Computed values

strontium metaborate (SrB2O4) (Pbcn) / r2SCAN+rVV10 / volume 12.1 Å³ per atom; vs experiment: volume = 12.26 Å³/atom (293 K, diffraction)